Calculated properties

## AuKC₃ (No. 164)
r2SCAN+rVV10 results
volume: 16.6 Å³/atom

## RbGeTaS5 (P-1)
r2SCAN+rVV10 results
volume: 24.8 Å³/atom

## SnCd₃Cu₂Pd₂ (No. 166)
r2SCAN+rVV10 results
volume: 16.3 Å³/atom

## K₂NbO₄H (No. 8)
DFT-r2SCAN results
volume: 13.5 Å³/atom

## Mo₄C₃ (No. 187)
DFT-r2SCAN results
volume: 11.6 Å³/atom

## ZnYSbTe (No. 160)
r2SCAN+rVV10 results
volume: 30.6 Å³/atom

## Li2Mo3Ir15 (Cmcm), no spin
DFT-r2SCAN results
volume: 14.1 Å³/atom

## thallium indium diselenide (No. 12)
r2SCAN+rVV10 results
volume: 26.5 Å³/atom
experimental value: TlInSe2 (I4/mcm): volume = 27.77 Å³/atom (diffraction)

## Ca₈Si₁₉O₄₀F₁₂ (No. 1)
DFT-r2SCAN results
volume: 13.6 Å³/atom

## Ba₂KNH₂ (No. 164)
r2SCAN+D3 results
volume: 23.1 Å³/atom

## Sn₆NiLu₂ (No. 65), non-spin-polarized
r2SCAN+rVV10 results
volume: 23.0 Å³/atom
experimental value: Sn6NiLu2 (Cmmm): volume = 23.24 Å³/atom (diffraction)

## TiLi₆Si₂O₉ (No. 36)
DFT-r2SCAN results
volume: 10.2 Å³/atom

## CoScBN (No. 129)
DFT-r2SCAN results
volume: 9.9 Å³/atom

## Mg2PaN3 (C2/m)
DFT-r2SCAN results
volume: 12.6 Å³/atom

## BiAuCaKRb (No. 129)
DFT-r2SCAN results
volume: 42.6 Å³/atom

## Hg₂CaLi (No. 225)
DFT-r2SCAN results
volume: 23.1 Å³/atom

## BiTlSeF₂ (No. 156)
r2SCAN+rVV10 results
volume: 22.7 Å³/atom

## rubidium tetrafluoroaluminate (No. 46)
DFT-r2SCAN results
volume: 14.6 Å³/atom
experimental value: RbAlF4 (P4/mbm): volume = 13.74 Å³/atom (diffraction)

## ScAg2In (Fm-3m)
r2SCAN+rVV10 results
volume: 18.8 Å³/atom
experimental value: volume = 18.97 Å³/atom (diffraction)

## Pd₄Y₃Ca (No. 229)
DFT-PBEsol results
volume: 20.7 Å³/atom

## MoAs₂Te₂ (No. 156)
DFT-HSE06 results
volume: 29.0 Å³/atom

## ZnLiSi (No. 187)
DFT-r2SCAN results
volume: 15.3 Å³/atom

## YMgSn (I4/mmm)
DFT-r2SCAN results
volume: 25.6 Å³/atom

## W₄RbS₈ (No. 2)
r2SCAN+rVV10 results
volume: 23.4 Å³/atom

## Be₅LiKF₁₂ (No. 4)
r2SCAN+rVV10 results
volume: 14.4 Å³/atom

## KBa3Bi4O12 (Im-3m)
DFT-r2SCAN results
volume: 16.2 Å³/atom

## GaTl₂NaSb₂ (No. 72)
r2SCAN+rVV10 results
volume: 28.9 Å³/atom

## Bi₂TlNa (No. 225)
r2SCAN+rVV10 results
volume: 29.4 Å³/atom

## CsNb₂O₆H (No. 9)
DFT-r2SCAN results
volume: 15.0 Å³/atom

## Mg₇H₁₂F₂ (No. 12)
DFT-HSE06 results
volume: 15.3 Å³/atom

## Pt₂YbSr₂ (No. 164)
DFT-PBE results
volume: 28.3 Å³/atom

## wurtzite CdO (P63mc)
DFT-r2SCAN results
volume: 16.2 Å³/atom
experimental value: CdO (Fm-3m): volume = 12.95 Å³/atom (diffraction)